[DFT (PBEsol)] rhombohedral Ga5As2Sb3 (space group #160), +1% biaxial strain in the (0001) plane: mean atomic volume = 26.6 Å³ per atom
[RPBE] orthorhombic LiGaAsCl (space group #24): mean atomic volume = 25.2 Å³ per atom
[DFT (PBEsol)] fcc copper: mean atomic volume = 11.4 Å³ per atom; vs experimental value: volume = 11.50 Å³/atom (diffraction)
[DFT-LDA] cinnabar-type HgSe (space group P3221): mean atomic volume = 24.2 Å³ per atom; vs experimental value: HgSe (F-43m): volume = 28.07 Å³/atom (diffraction)
[DFT (PBEsol)] Mn3SnC (space group Pm-3m), +1.2% biaxial strain in the (111) plane: mean atomic volume = 11.5 Å³ per atom
[PBE+U] cubic Mn2Nb2O7 (space group #227): mean atomic volume = 12.8 Å³ per atom
[PET-OMat-S (machine-learned potential)] trigonal Hg8S4Te3Se (space group #156): mean atomic volume = 31.1 Å³ per atom
[DFT (PBE)] rhombohedral Pb4S3Se (space group #166), at 1.5 GPa: mean atomic volume = 27.1 Å³ per atom
[DFT (PBE)] rhombohedral Mg4SnO5 (space group #166): mean atomic volume = 10.9 Å³ per atom
[DFT (PBE)] trigonal In2HfZrSi2 (space group #164), at 4 GPa: mean atomic volume = 18.8 Å³ per atom
[DFT-LDA] Ga4PAs3 (space group R3m): mean atomic volume = 21.9 Å³ per atom
[SevenNet-0 (machine-learned potential)] La2Ni4Zn3Ge3 (space group P6/mmm): mean atomic volume = 17.0 Å³ per atom